First-principles data

compound & space group & case & theory & remark & highest phonon wavenumber at q = 0 (without LO–TO splitting) [1/cm] & measured \\
\hline
Sn2Ga3PdZn3 & P-62m, No. 189 & - & PET-MAD-S 1.6 (machine-learned potential) & doubtful: it relaxed to a cell whose proportions differ from the given one's by over 8%; without LO-TO splitting & 190 & - \\
Fe4USi4 & I4/m, No. 87 & - & SevenNet-0 (machine-learned potential) & not the ground state; without LO-TO splitting & 454 & - \\
PbBaBr & R-3m, No. 166 & - & vdW-DF-cx & without LO-TO splitting & 125 & - \\
SbAuF6 & R-3, No. 148 & - & MACE-MPA-0 (machine-learned potential) & without LO-TO splitting & 563 & - \\
WMo3Ta4 & P4/mmm, No. 123 & - & PET-OMAD-S (machine-learned potential) & without LO-TO splitting & 227 & - \\
InZnTm & P6_3/mmc, No. 194 & - & MACE-MPA-0 (machine-learned potential) & without LO-TO splitting & 165 & - \\
C10H8Cl2F2N2Pt & P-1, No. 2 & at 1.5 GPa & r²SCAN+D3(BJ) & without LO-TO splitting & 3249 & - \\
Ru2Ni & C2/m & - & SevenNet-0 (machine-learned potential) & without LO-TO splitting & 231 & - \\
SnGe3 & P-4m2 & - & PBEsol & without LO-TO splitting & 254 & - \\
β-indium monoselenide & - & at 1 GPa & HSE06+D3 & without LO-TO splitting & 235 & InSe (P63/mmc) at ambient pressure: highest zone-centre phonon = 227 cm⁻¹ (micro-Raman at room temperature) \\
Ga2Ge2Te7 & C2/m, No. 12 & - & PET-OMAD-S (machine-learned potential) & without LO-TO splitting & 256 & - \\
Pb2SnSi13 & P-42m, No. 111 & - & SG4 & without LO-TO splitting & 473 & - \\
cadmium metasilicate & P2_1/c, No. 14 & uniaxial strain ε = -2% along [010] & r2SCAN & without LO-TO splitting & 1158 & - \\
FeCo2Nb & P4/mmm, No. 123 & - & r2SCAN & not the ground state; doubtful: it relaxed to a cell whose proportions differ from the given one's by over 8%; without LO-TO splitting & 278 & - \\
NiCoFeMn & I-4m2, No. 119 & - & MEAM (force field) & without LO-TO splitting & 270 & - \\
MoTlOF2 & P4/mmm & - & SevenNet-l3i5 (machine-learned potential) & without LO-TO splitting & 512 & - \\
Zr7Te & Fm-3m, No. 225 & - & PBEsol & without LO-TO splitting & 209 & - \\
Zr3Pd3Al2Ga & Amm2 & - & MACE-MPA-0 (machine-learned potential) & doubtful: it relaxed to a cell whose proportions differ from the given one's by over 8%; without LO-TO splitting & 284 & - \\
Ag3Au4Zr2 & C2/m, No. 12 & - & PET-MAD-S 1.6 (machine-learned potential) & without LO-TO splitting & 171 & - \\
IrSbTe & Pmn2_1, No. 31 & - & PBEsol & without LO-TO splitting & 225 & - \\
LaAg2Sn2 & I4/mmm & - & PET-OMat-S (machine-learned potential) & without LO-TO splitting & 183 & - \\
SnBa2OS3 & Immm, No. 71 & - & PBEsol & without LO-TO splitting & 500 & - \\
TaPb2BiO6 & I4/m, No. 87 & - & MACE-MPA-0 (machine-learned potential) & without LO-TO splitting & 731 & - \\
C8H4N2Se2 & P21/c & at 0.5 GPa & HSE06+D3 & without LO-TO splitting & 3227 & - \\
NbLiS3 & Amm2, No. 38 & - & PET-OMAD-S (machine-learned potential) & without LO-TO splitting & 445 & - \\
Al4Ru2PtCo & P4mm, No. 99 & - & r2SCAN & without LO-TO splitting & 394 & - \\
LaCu2NaAs2 & P-3m1, No. 164 & - & PET-OMAD-S (machine-learned potential) & without LO-TO splitting & 211 & - \\
C6H6BrN & P2_1/m, No. 11 & - & PET-OMAD-S+D3(BJ) (machine-learned potential) & without LO-TO splitting & 3113 & - \\
Pb3HgSe2Te2 & Cmmm, No. 65 & - & GFN1-xTB (tight binding) & without LO-TO splitting & 178 & - \\
InZrMg & P4/nmm, No. 129 & - & PET-MAD-S 1.6 (machine-learned potential) & without LO-TO splitting & 227 & - \\
CaTlSbBr6 & P312, No. 149 & - & PET-OMAD-S (machine-learned potential) & without LO-TO splitting & 202 & - \\
Hg2Zn2S3Te & Cm & - & SevenNet-l3i5 (machine-learned potential) & without LO-TO splitting & 289 & - \\